BaSr2O3 (Immm) by DFT-HSE06 -> density 5.115 g/cc, avg. NN distance rNN 2.494 Å, a 3.732 Å, b-axis lattice constant 4.986 Å, lattice parameter c 12.58 Å, mean Sr-site bond distance (CN = 5) 2.463 Å
ZnC4H4SeS3 (P1) by DFT-r2SCAN -> density 2.163 g/cc, avg. NN distance rNN 1.444 Å, a 5.798 Å, b-axis lattice constant 5.976 Å, lattice parameter c 7.602 Å, average S nearest-neighbor distance 1.680 Å
In4Al2As3Bi3 (P3m1) by DFT-r2SCAN -> density 6.059 g/cc, avg. NN distance rNN 2.691 Å, a 4.416 Å, lattice parameter c 22.15 Å, mean Bi-site bond distance (CN = 4) 2.820 Å
Na2Li4AcScP4 (C2/m) by DFT-HSE06 -> density 3.561 g/cc, avg. NN distance rNN 2.594 Å, a 15.80 Å, b-axis lattice constant 4.243 Å, lattice parameter c 7.368 Å, conventional unit cell angle β 117.5 deg
TlSnF3 (R-3) by rVV10 -> density 6.236 g/cc, avg. NN distance rNN 2.284 Å, a 6.789 Å, lattice parameter c 15.21 Å, average F-site bond length (first coordination sphere) 2.172 Å
NaAgCl2 (P-4m2) by DFT-PBEsol -> density 3.092 g/cc, avg. NN distance rNN 2.582 Å, a 4.403 Å, mean Na-site bond distance (CN = 4) 2.662 Å
Si6Sn2CGe3 (Fmm2) by DFT-r2SCAN -> density 4.058 g/cc, avg. NN distance rNN 2.246 Å, a 9.384 Å, b-axis lattice constant 11.75 Å, lattice parameter c 9.439 Å, average nearest-neighbor distance around C (CN = 4) 1.998 Å
Ba2ZnAu (P3m1) by DFT-r2SCAN -> density 5.407 g/cc, avg. NN distance rNN 2.949 Å, a 4.565 Å, lattice parameter c 9.138 Å, mean Zn-site bond distance (CN = 3) 2.714 Å
Cd3HgS4 (P-43m) by DFT-r2SCAN -> density 5.394 g/cc, avg. NN distance rNN 2.550 Å, a 5.897 Å, average nearest-neighbor distance around Cd (CN = 4) 2.547 Å, average nearest-neighbor distance around Hg (CN = 4) 2.572 Å
RbCu3S2 (C2/m) by DFT-HSE06 -> density 4.903 g/cc, avg. NN distance rNN 2.457 Å, a 14.85 Å, b-axis lattice constant 3.958 Å, lattice parameter c 8.481 Å, conventional unit cell angle β 112.4 deg; vs experiment: a = 14.813, b = 3.941, c = 8.364 Å (single crystal, 294 K, single-crystal diffraction, on the paper's own axes)
ordered KNa0.5Li0.5ZnSe2 (C222) by DFT-r2SCAN -> density 3.755 g/cc, avg. NN distance rNN 2.725 Å, a 5.948 Å, b-axis lattice constant 13.87 Å, lattice parameter c 5.947 Å, mean Se-site bond distance (CN = 4) 2.571 Å
Ag2ScSn (P4/mmm) by DFT-r2SCAN -> density 7.919 g/cc, avg. NN distance rNN 2.992 Å, a 4.231 Å, lattice parameter c 4.443 Å, mean Ag-site bond distance (CN = 12) 3.043 Å
CdSe (cadmium selenide) (I4/m) by DFT-HSE06 -> density 4.601 g/cc, avg. NN distance rNN 2.607 Å, a 11.23 Å, lattice parameter c 4.380 Å, mean Se-site bond distance (CN = 4) 2.673 Å; vs experiment: CdSe (cadmoselite, wurtzite type, P63mc): density = 5.66 g/cm³ (X-ray density)
Ta2VCo3 (R-3m) by DFT-r2SCAN -> density 12.63 g/cc, avg. NN distance rNN 2.479 Å, a 4.872 Å, lattice parameter c 11.31 Å, average nearest-neighbor distance around Co (CN = 12) 2.601 Å
SrCaGa (P4/nmm) by DFT-r2SCAN -> density 3.233 g/cc, avg. NN distance rNN 3.212 Å, a 4.919 Å, lattice parameter c 8.382 Å, mean Ga-site bond distance (CN = 9) 3.394 Å
WHfNbO6 (P312) by DFT-PBEsol -> density 8.922 g/cc, a 5.170 Å, lattice parameter c 4.432 Å, mean Nb-site bond distance (CN = 6) 2.059 Å
MgHf2Sn (P4/mmm) by DFT-r2SCAN -> density 9.855 g/cc, avg. NN distance rNN 3.051 Å, a 4.314 Å, lattice parameter c 4.526 Å, mean Hf-site bond distance (CN = 12) 3.101 Å
YRh3Al2 (P6/mmm) by DFT-r2SCAN -> density 7.479 g/cc, avg. NN distance rNN 2.585 Å, a 5.590 Å, lattice parameter c 3.705 Å, mean Rh-site bond distance (CN = 8) 2.626 Å
zinc-blende BeS (F-43m), -2% uniaxial strain along [110] by DFT-r2SCAN -> density 2.387 g/cc, avg. NN distance rNN 2.093 Å, minimum distance from Be to its nearest neighbors 2.093 Å, longest Be–X distance (X = first-shell neighbor) 2.110 Å, average strain perpendicular to the loading direction 0.394 %; vs experiment: unstrained BeS (cubic, F-43m): density = 2.36 g/cm³ (298 K)
ordered Zn0.75Hg0.25Te (R3m) by DFT-r2SCAN -> density 6.233 g/cc, avg. NN distance rNN 2.667 Å, a 4.397 Å, lattice parameter c 43.30 Å, mean Zn-site bond distance (CN = 4) 2.668 Å
Ag3BiTe4 (C2/m) by DFT-r2SCAN -> density 7.757 g/cc, avg. NN distance rNN 2.861 Å, a 11.78 Å, b-axis lattice constant 8.539 Å, lattice parameter c 4.441 Å, conventional unit cell angle β 90.08 deg
ordered Sn2ZnS1.5Se1.5 (P3m1) by DFT-r2SCAN -> density 4.184 g/cc, avg. NN distance rNN 2.558 Å, a 3.881 Å, lattice parameter c 28.56 Å, mean Sn-site bond distance (CN = 4) 2.986 Å
SrCaF4 (P4/nmm), 2 + 2 superlattice by DFT-r2SCAN -> density 3.814 g/cc, avg. NN distance rNN 2.420 Å, a 3.963 Å, lattice parameter c 11.29 Å, average nearest-neighbor distance around Ca (CN = 8) 2.392 Å, average nearest-neighbor distance around Sr (CN = 8) 2.475 Å
rocksalt gallium phosphide (Fm-3m) by DFT-r2SCAN -> density 4.998 g/cc, avg. NN distance rNN 2.558 Å, a 5.115 Å, mean Ga-site bond distance (CN = 6) 2.558 Å; vs experiment: GaP (cubic -43m, F-43m): density = 4130 kg/m³